Computed values

[r²SCAN] orthorhombic ZnVO3 [No. 63]: largest spin moment on one atom = 0.794 μB
[HSE] triclinic Cu3Nb2O8 [No. 2] (remark: not the ground state): largest spin moment on one atom = 0.738 μB; vs lab value: ordered moment 0.69 μB (triclinic, polar helicoidal magnetic phase, powder, for Cu, 1.6 K)
[HSEsol] monoclinic FePdTe4 [No. 10]: largest spin moment on one atom = 1.583 μB
[GGA-PBEsol] (11-20) trigonal RbCrVCl6 surface [No. 149], 12.4 Å film: largest spin moment on one atom = 3.123 μB
[DFT-LDA] dolomite-type MnB2SnO6: largest spin moment on one atom = 4.458 μB
[HSE] monoclinic Cr7Se8 [No. 12]: largest spin moment on one atom = 3.530 μB
[r²SCAN] (1 0 0) tetragonal CrSnO4 surface [No. 119], 7.6 Å film: largest spin moment on one atom = 1.790 μB
[SCAN+rVV10] monoclinic OsHCl6 [No. 12]: largest spin moment on one atom = 1.870 μB